DFT results

- K2Se (Fm-3m), on the lattice of K2Te: PBEsol calculated smallest direct gap 1.774 eV
- AlBN2 (P3m1), -2.4% biaxial strain in the (10-10) plane: HSE06 calculated smallest direct gap 6.614 eV
- B1 SrSe, -2.4% uniaxial strain along [110], other dimensions held: PBE0@PBE calculated smallest direct gap 4.277 eV; vs experiment: unstrained SrSe (Fm-3m): smallest direct gap = 4.47 eV (single crystal, optical spectra)
- wurtzite BP, +0.8% biaxial strain in the (11-20) plane: GW (G0W0@PBE) calculated smallest direct gap 3.521 eV; vs experiment: BP (F-43m): smallest direct gap = 4.25 eV (film, photo- and electroreflectance)
- SrHgO2 (R-3m), +1.5% biaxial strain in the (0001) plane: HSE06@PBE calculated smallest direct gap 4.410 eV
- InBN2 (P-4m2), +0.5% biaxial strain in the (110) plane: GW (G0W0@PBE) calculated smallest direct gap 1.506 eV
- BeCl2 (P3121): GW (G0W0@PBE) calculated smallest direct gap 9.320 eV
- galena (PbS) (Fm-3m), +2.4% biaxial strain in the (001) plane: LDA (remark: doubtful: the gap is so narrow that the bands may be crossed or inverted) calculated smallest direct gap 0.116 eV; vs experiment: unstrained PbS (rocksalt, Fm-3m): smallest direct gap = 0.41 eV (300 K, direct)
- ordered Sc0.5Al0.5N (R-3m): r2SCAN+rVV10 calculated smallest direct gap 2.999 eV
- SiO2 (Cc), at 6 GPa: LDA calculated smallest direct gap 5.911 eV; vs experiment: SiO2 (P42/mnm) at ambient pressure: optical gap = 8.75 eV (single crystal, 290 K, optical absorption threshold)
- TiSi3C4 (P-4m2), -2% biaxial strain in the (001) plane: PBE calculated smallest direct gap 1.308 eV
- antifluorite Rb2Se, -0.75% biaxial strain in the (001) plane: LDA calculated smallest direct gap 2.006 eV
- YAuO2 (P63/mmc), on the lattice of ScAuO2: HSE06 calculated smallest direct gap 2.921 eV
- ZnTe (F-43m): MS2 calculated smallest direct gap 1.609 eV; vs experiment: band gap = 2.26 eV (bulk)
- w-AlN, +1% biaxial strain in the (0001) plane, other dimensions held: GW (G0W0@PBE) calculated smallest direct gap 5.522 eV; vs experiment: unstrained AlN (wurtzite, P63mc): band gap = 6.2 eV (298 K)
- wurtzite InN, +2.4% biaxial strain in the (0001) plane, other dimensions held: PBE0 (remark: doubtful: the step to a band edge, which was taken from another method's bands, may not hold here) calculated smallest direct gap 1.195 eV; vs experiment: unstrained InN (wurtzite, P63mc): band gap = 0.7 eV (298 K, approximate)